[DFT-r2SCAN] ZrZn3 [I4/mmm, tetragonal]: electronic DOS in a window of about ±0.2 eV centered on the Fermi energy = 0.340 states/eV per atom
[DFT-PBEsol] GaSbAs2 [R3m, rhombohedral]: electronic DOS in a window of about ±0.2 eV centered on the Fermi energy = 0.214 states/eV per atom, avg. Fermi velocity vF = 7.020 10⁵ m/s
[DFT-r2SCAN] W2MoCrN4 [P-3m1, trigonal], +1.5% uniaxial strain along [11-20], other dimensions held (remark: doubtful): electronic DOS in a window of about ±0.2 eV centered on the Fermi energy = 0.430 states/eV per atom
[DFT-PBEsol] RhPt [R-3m], +2.25% shear strain between [0001] and [11-20]: electronic DOS in a window of about ±0.2 eV centered on the Fermi energy = 1.685 states/eV per atom, avg. Fermi velocity vF = 4.333 10⁵ m/s, E(ε) − E(0) = 2.735 meV/atom, shear stress σs = 2.723 GPa
[WC] GaBAs2 [P3m1, trigonal], on the lattice of GaBP2: electronic DOS in a window of about ±0.2 eV centered on the Fermi energy = 0.095 states/eV per atom
[DFT (LDA)] Co3Pd4Ni3 [Cm]: electronic DOS in a window of about ±0.2 eV centered on the Fermi energy = 1.238 states/eV per atom, spin polarization near EF = -74.62 %, largest on-site spin moment = 1.831 μB
[DFT-r2SCAN] Zr3Mg [Pm-3m, cubic]: electronic DOS in a window of about ±0.2 eV centered on the Fermi energy = 1.064 states/eV per atom, avg. Fermi velocity vF = 2.123 10⁵ m/s
[RPBE] Ti2TaVSi4 [Pmmm, orthorhombic]: electronic DOS in a window of about ±0.2 eV centered on the Fermi energy = 0.569 states/eV per atom
[DFT-r2SCAN] TiTaCu6 [Pmm2, orthorhombic]: electronic DOS in a window of about ±0.2 eV centered on the Fermi energy = 0.449 states/eV per atom
[DFT-r2SCAN] Pt (platinum): electronic DOS in a window of about ±0.2 eV centered on the Fermi energy = 1.753 states/eV per atom, avg. Fermi velocity vF = 4.271 10⁵ m/s, Voigt–Reuss–Hill shear modulus = 55.29 GPa, polycrystalline Young's modulus (Hill) = 155.4 GPa, elastic constant C11 = 334.3 GPa, elastic constant C12 = 243.8 GPa [measured: shear modulus = 61 GPa (polycrystal, 291 K, pure, cast), Young's modulus = 167 GPa (thin rod), C11 = 346.7 GPa (single crystal, 300 K), C12 = 251 GPa (cubic, single crystal, 298 K)]
[DFT-PBE] Zn2SSe [R-3m]: electronic DOS in a window of about ±0.2 eV centered on the Fermi energy = 0.209 states/eV per atom, avg. Fermi velocity vF = 3.984 10⁵ m/s
[AM05] CoNi [Pm-3m, cubic]: electronic DOS in a window of about ±0.2 eV centered on the Fermi energy = 1.855 states/eV per atom, avg. Fermi velocity vF = 2.112 10⁵ m/s, spin polarization near EF = -79.46 %, largest on-site spin moment = 1.635 μB [measured: CoNi (alloy, Fm-3m): ordered moment = 1.8 μB (for Co, neutron diffuse scattering)]
[DFT-PBEsol] TiCuAl2 [Imm2, orthorhombic]: electronic DOS in a window of about ±0.2 eV centered on the Fermi energy = 0.851 states/eV per atom, avg. Fermi velocity vF = 3.389 10⁵ m/s
[r2SCAN+rVV10] TiSi (titanium monosilicide) [Cmmm, orthorhombic], -1% uniaxial strain along [001]: electronic DOS in a window of about ±0.2 eV centered on the Fermi energy = 0.511 states/eV per atom, E(ε) − E(0) = 0.992 meV/atom, σ (uniaxial, tension positive) = -2.147 GPa
[PW91] EuPd2Ge2 [P4/nmm, tetragonal] (remark: doubtful): electronic DOS in a window of about ±0.2 eV centered on the Fermi energy = 0.964 states/eV per atom, spin polarization near EF = 49.01 %
[DFT-PBE] FeMnPdNi [Pmmm, orthorhombic]: electronic DOS in a window of about ±0.2 eV centered on the Fermi energy = 1.045 states/eV per atom, avg. Fermi velocity vF = 3.086 10⁵ m/s, spin polarization near EF = -56.77 %, largest on-site spin moment = 3.499 μB
[vdW-DF2] TiMoRu3Ni3 [P4mm]: electronic DOS in a window of about ±0.2 eV centered on the Fermi energy = 0.908 states/eV per atom
[DFT-PBEsol] Ag3Zn3Sn2 [Pmm2]: electronic DOS in a window of about ±0.2 eV centered on the Fermi energy = 0.286 states/eV per atom
[DFT-PBE] NaCl-type lanthanum monoselenide, at 1.5 GPa: electronic DOS in a window of about ±0.2 eV centered on the Fermi energy = 0.620 states/eV per atom, avg. Fermi velocity vF = 6.624 10⁵ m/s
[DFT-PBE] InBSeF4 [F-43m] (remark: doubtful): electronic DOS in a window of about ±0.2 eV centered on the Fermi energy = 0.081 states/eV per atom
[LAK] CuZnSe2 [R3m, rhombohedral], -2% biaxial strain in the (0001) plane: electronic DOS in a window of about ±0.2 eV centered on the Fermi energy = 0.462 states/eV per atom, avg. Fermi velocity vF = 4.389 10⁵ m/s
[PBEsol+D3] ordered Mg0.5Zn0.5Cu3 [P4/mmm, tetragonal]: electronic DOS in a window of about ±0.2 eV centered on the Fermi energy = 0.295 states/eV per atom
[DFT-PBE] SrCaFe2O6 [P4/mmm], +3% biaxial strain in the (100) plane: electronic DOS in a window of about ±0.2 eV centered on the Fermi energy = 0.226 states/eV per atom, spin polarization near EF = -27.42 %, largest on-site spin moment = 2.903 μB, average in-plane stress (tensile positive) = 7.102 GPa
[AM05] Sb2V2P3Cl3 [Pmm2], at 1.5 GPa: electronic DOS in a window of about ±0.2 eV centered on the Fermi energy = 0.741 states/eV per atom, spin polarization near EF = 31.21 %, largest on-site spin moment = 1.692 μB
[DFT-PBEsol] Ag2CuIn [I-4m2]: electronic DOS in a window of about ±0.2 eV centered on the Fermi energy = 0.294 states/eV per atom, avg. Fermi velocity vF = 12.17 10⁵ m/s
[DFT-PBE] Pt5NiGe3Si [Amm2, orthorhombic]: electronic DOS in a window of about ±0.2 eV centered on the Fermi energy = 0.404 states/eV per atom
[RPBE] MnNiP [P-62m, hexagonal], +1.5% biaxial strain in the (0001) plane: electronic DOS in a window of about ±0.2 eV centered on the Fermi energy = 0.639 states/eV per atom, spin polarization near EF = -69.07 %, largest on-site spin moment = 2.270 μB
[DFT-PBE] Li4SnSiP4 [Amm2]: electronic DOS in a window of about ±0.2 eV centered on the Fermi energy = 0.214 states/eV per atom
[DFT-PBE] rutile-type PdF2 [P42/mnm] (remark: doubtful: the cells may be in different spin or electronic states, so their differences needn't come from the stated change): electronic DOS in a window of about ±0.2 eV centered on the Fermi energy = 0.768 states/eV per atom
[DFT-PBEsol] SiC [Cm], +0.8% uniaxial strain along [010]: electronic DOS in a window of about ±0.2 eV centered on the Fermi energy = 0.211 states/eV per atom, E(ε) − E(0) = 0.358 meV/atom, σ (uniaxial, tension positive) = 1.867 GPa
[DFT-r2SCAN] Mn2FePtZn4 [Pmmm, orthorhombic], +2% uniaxial strain along [100]: electronic DOS in a window of about ±0.2 eV centered on the Fermi energy = 0.406 states/eV per atom, spin polarization near EF = -31.13 %, largest on-site spin moment = 3.804 μB, E(ε) − E(0) = 1.722 meV/atom, σ (uniaxial, tension positive) = 1.882 GPa
[DFT-PBE] TaNb2HfC3 [R3m, rhombohedral], on the lattice of TaNb2VC3: electronic DOS in a window of about ±0.2 eV centered on the Fermi energy = 0.381 states/eV per atom